Computed values

We ran DFT (PBE) on SmCo6Sn6 (P6/mmm) and found that its lattice constant a is 5.404 Å and its lattice constant c is 8.613 Å.
When In2PSb (R3m) (-1% biaxial strain in the (0001) plane) is calculated with DFT (PBE), the lattice constant a is 4.405 Å, the lattice constant c is 22.04 Å, the density is 5.144 g/cm³, the mean distance to the nearest neighbour is 2.649 Å, the shortest distance from Sb to its first shell of neighbours is 2.783 Å and the longest distance from Sb to its first shell of neighbours is 2.864 Å.
We ran DFT (PBE) on ordered Ge0.125Si0.875 (No. 215) and found that its lattice constant a is 5.508 Å, its density is 2.675 g/cm³, its mean distance to the nearest neighbour is 2.380 Å, its shortest distance from Si to its first shell of neighbours is 2.375 Å and its longest distance from Si to its first shell of neighbours is 2.415 Å.
We ran PBE+U on LiNi2P2O8 (P21/c) and found that its lattice constant a is 4.765 Å, its lattice constant b is 10.11 Å, its lattice constant c is 7.433 Å and its β of the conventional cell is 128.4 °.
As measured, NdPt5 (P6/mmm) has a = 5.35, c = 4.39 Å (quoted from Pearson's handbooks). When CaCu5-type NdPt5 is calculated with DFT (PBEsol), the lattice constant a is 5.335 Å, the lattice constant c is 4.375 Å, the density is 17.24 g/cm³ and the mean distance to the nearest neighbour is 2.739 Å.
We ran DFT (PBE) on LiAlZr2O6 (No. 123) and found that its lattice constant a is 4.056 Å, its lattice constant c is 8.185 Å, its density is 3.852 g/cm³ and its mean distance to the nearest neighbour is 2.178 Å.
We ran DFT (PBEsol) on Au3Cu5Sn8 (No. 6) (uniaxial [001] strain of +3%) and found that its lattice constant a is 7.180 Å, its lattice constant b is 4.192 Å, its lattice constant c is 10.70 Å, its density is 9.580 g/cm³, its mean distance to the nearest neighbour is 2.646 Å and its shortest distance from Au to its first shell of neighbours is 2.642 Å.
In experiments on SiO2 (C2221), a = 5.034, b = 8.755, c = 8.212 Å (diffraction, on the paper's own axes). In experiments on unstrained SiO2 (α-tridymite, C2221), the density is 2.26 g/cm³. When silicon dioxide (SiO2) (No. 20) (biaxially strained by +2% in the (001) plane) is calculated with r2SCAN meta-GGA, the lattice constant a is 5.042 Å, the lattice constant b is 9.022 Å, the density is 2.134 g/cm³, the mean distance to the nearest neighbour is 1.608 Å, the shortest distance from O to its first shell of neighbours is 1.603 Å and the longest distance from O to its first shell of neighbours is 1.614 Å.
We ran DFT (PBE) on PdCoSi2 (No. 11) and found that its lattice constant a is 5.411 Å, its lattice constant b is 3.294 Å, its lattice constant c is 5.994 Å, its density is 6.887 g/cm³, its mean distance to the nearest neighbour is 2.327 Å and its β of the conventional cell is 90.96 °.
As measured, unstrained BaMnSb2 (I4/mmm) has a = 4.53, c = 24.34 Å (diffraction). When BaMnSb2 (No. 139) (biaxially strained by -1% in the (001) plane) is calculated with DFT (PBE), the lattice constant a is 4.415 Å, the lattice constant c is 24.75 Å, the density is 6.000 g/cm³, the mean distance to the nearest neighbour is 3.037 Å, the shortest distance from Sb to its first shell of neighbours is 2.728 Å and the longest distance from Sb to its first shell of neighbours is 3.122 Å.
We ran DFT (PBE) on TaNb5N6 (No. 187) (biaxially strained by -1.2% in the (0001) plane) and found that its lattice constant a is 2.945 Å, its lattice constant c is 16.83 Å, its density is 9.585 g/cm³, its mean distance to the nearest neighbour is 2.202 Å, its shortest distance from Ta to its first shell of neighbours is 2.202 Å and its longest distance from Ta to its first shell of neighbours is 2.202 Å.
When WMo2Si6 (No. 21) (uniaxial [001] strain of -1.6%) is calculated with r2SCAN meta-GGA, the lattice constant a is 4.607 Å, the lattice constant b is 7.973 Å, the lattice constant c is 6.484 Å, the density is 7.590 g/cm³, the mean distance to the nearest neighbour is 2.528 Å and the shortest distance from Si to its first shell of neighbours is 2.518 Å.
We ran DFT (PBE) on NdNiGe4 (Cmmm) and found that its lattice constant a is 4.036 Å, its lattice constant b is 28.12 Å and its lattice constant c is 4.142 Å.
When MgZnO2 (C2/m) (+2% uniaxial strain along [001]) is calculated with DFT (PBEsol), the lattice constant a is 9.910 Å, the lattice constant b is 2.986 Å, the lattice constant c is 5.290 Å, the density is 5.241 g/cm³, the mean distance to the nearest neighbour is 2.112 Å and the shortest distance from Zn to its first shell of neighbours is 2.127 Å.
When Pr2Mn2RuIn9 (Cmcm) is calculated with DFT (PBE), the lattice constant a is 14.48 Å, the lattice constant b is 8.289 Å and the lattice constant c is 10.64 Å.
When MoSTe (No. 164) is calculated with PBE+D3(BJ), the lattice constant a is 3.319 Å, the lattice constant c is 12.94 Å, the density is 6.880 g/cm³, the mean distance to the nearest neighbour is 2.515 Å, the shortest distance from S to its first shell of neighbours is 2.419 Å and the longest distance from S to its first shell of neighbours is 2.419 Å.
When La2NiGeO6 (P4/mmm) is calculated with DFT (PBEsol), the lattice constant a is 3.816 Å, the lattice constant c is 7.767 Å, the density is 7.418 g/cm³ and the mean distance to the nearest neighbour is 2.029 Å.
When PdNiIn3 (No. 156) (uniaxial [11-20] strain of -0.75%) is calculated with DFT (PBEsol), the lattice constant a is 4.443 Å, the lattice constant c is 5.433 Å, the density is 9.163 g/cm³, the mean distance to the nearest neighbour is 2.679 Å, the shortest distance from Ni to its first shell of neighbours is 2.634 Å and the longest distance from Ni to its first shell of neighbours is 3.030 Å.
We ran DFT (PBEsol) on Fe4Co2PtNi (No. 38) (uniaxial [100] strain of -2.4%) and found that its lattice constant a is 2.641 Å, its lattice constant b is 5.672 Å, its lattice constant c is 12.25 Å, its density is 10.77 g/cm³, its mean distance to the nearest neighbour is 2.419 Å and its shortest distance from Co to its first shell of neighbours is 2.383 Å.
We ran DFT (PBE) on CdZrCSe (No. 156) (uniaxial [0001] strain of +1%) and found that its lattice constant a is 4.017 Å, its lattice constant c is 6.656 Å, its density is 5.258 g/cm³, its mean distance to the nearest neighbour is 2.230 Å, its shortest distance from Cd to its first shell of neighbours is 2.344 Å and its longest distance from Cd to its first shell of neighbours is 2.344 Å.
When Sr2HfSnO6 (No. 87) (biaxially strained by -3% in the (001) plane) is calculated with DFT (PBEsol), the lattice constant a is 5.527 Å, the lattice constant c is 8.386 Å, the density is 7.369 g/cm³, the mean distance to the nearest neighbour is 2.136 Å, the shortest distance from Hf to its first shell of neighbours is 2.019 Å and the longest distance from Hf to its first shell of neighbours is 2.085 Å.
When Hf3ZrO8 (Amm2) (+1.5% biaxial strain in the (010) plane) is calculated with DFT (PBEsol), the lattice constant a is 3.615 Å, the lattice constant b is 7.038 Å, the lattice constant c is 10.44 Å, the density is 9.438 g/cm³, the mean distance to the nearest neighbour is 2.054 Å and the shortest distance from Hf to its first shell of neighbours is 2.044 Å.
We ran PBE+U on AuV3O8 (No. 11) and found that its lattice constant a is 6.760 Å, its lattice constant b is 3.655 Å, its lattice constant c is 12.84 Å and its β of the conventional cell is 99.00 °.
When YSc3Al2N6 (P3m1) (P3m1 order with 17% unlike pairs) is calculated with r2SCAN meta-GGA, the lattice constant a is 3.142 Å, the lattice constant c is 15.30 Å, the density is 4.593 g/cm³ and the mean distance to the nearest neighbour is 2.192 Å.